Computed values

Task: estimate the PBEsol result for cubic Ba3 Bi1 N1 (Pm-3m, #221).
Answer: lowest zone-centre optic mode frequency (negative when imaginary) -176.1 cm⁻¹

Q: What does PBE+U give for Mg3FeCr8O16 (Cm)?
A: The V/N is 10.9 Å³/atom.

Q: What does HSE06@PBE give for an atomically thin sheet of Bi1 F1 Sr1 Te2?
A: The ionization energy is 5.32 eV.

Task: estimate the PBE+U result for orthorhombic Gd1 Ge1 Ru1 Si1 (Immm, #71).
Answer: ΔHf -0.66 eV atom⁻¹

Q: What does revPBE give for an atomically thin sheet of Mo1 Re1 Se4 (+3% biaxial strain in its plane)?
A: The D(E) averaged from about 0.2 eV below to about 0.2 eV above EF is 0.558 states/eV per atom.

Q: What does LDA give for rhombohedral In1 Mn3 O6 (R3, #146) (remark: not the ground state; doubtful: it includes the strain energy of another functional's geometry)?
A: The ΔHf is -1.86 eV atom⁻¹.

Task: estimate the SevenNet-0 (machine-learned potential) result for rhombohedral ordered Sn1.5Ge1.5N4 (R-3m, #166).
Answer: elastic stiffness constant C44 73.13 GPa, Poisson's ratio (Voigt–Reuss–Hill average) 0.295, Vickers hardness (empirical model) 12.34 GPa, longitudinal wave speed cL in a polycrystal 6.429 km s⁻¹, transverse elastic wave velocity in the polycrystal 3.468 km s⁻¹ and ΘD (elastic) 503.8 K

Task: estimate the GFN1-xTB (tight binding) result for rhombohedral Co3 Ni1 Si8 (R-3m, #166) (+0.5% uniaxial strain along [11-20]).
Answer: V/N 13.9 Å³/atom

Task: estimate the B3LYP result for As2Sn2O7 (Fd-3m).
Answer: calculated VBM–CBM gap 3.96 eV

Task: estimate the MS2 result for rhombohedral ordered In0.5Al0.5N (R3m, #160).
Answer: orientationally averaged effective hole mass (harmonic average) 0.348 mₑ

Task: estimate the PBEsol result for InAlSb2 (Cm) (+1.5% biaxial strain in the (010) plane, other dimensions held).
Answer: total energy per atom referenced to zero strain 4.933 meV/atom and mean in-plane stress σ∥ (positive = tensile) 1.613 GPa

Task: estimate the PET-OMat-S (machine-learned potential) result for Sr2Fe2OS2F2 (I4/mmm) (+2% uniaxial strain along [100]).
Answer: V/N 17.2 Å³/atom
When unstrained Sr2Fe2OS2F2 (I4/mmm) is measured, the volume is 16.32 Å³/atom (293 K, diffraction).

Q: What does PBEsol give for tetragonal perovskite PbTiO3 (-3.6% biaxial strain in the (001) plane, other dimensions held) (remark: without LO-TO splitting)?
A: The highest Γ-point phonon frequency is 658 cm⁻¹.
Measurements on unstrained PbTiO3 (tetragonal, P4mm) find a highest zone-centre phonon of 794 cm⁻¹ (single crystal, A1(LO3) mode, Raman).

Q: What does r2SCAN give for tetragonal O4 Ta1 V1 (P-4m2, #115)?
A: The largest atomic spin magnetic moment is 1.864 μB.

Task: estimate the PBEsol result for tetragonal Mg3 O7 Zr2 (I4/mmm, #139).
Answer: mass per unit volume 3.880 g/cc, average nearest-neighbor distance ⟨dNN⟩ 2.051 angstrom, unit-cell edge length a 4.095 angstrom, unit cell dimension c 18.75 angstrom and mean first-shell distance at the Mg site 2.733 angstrom

Task: estimate the PBEsol result for γ-TaNO (-1% uniaxial strain along [010]).
Answer: longest center-to-vertex distance in the Ta coordination polyhedron 2.327 angstrom and mean ε_trans 0.307 %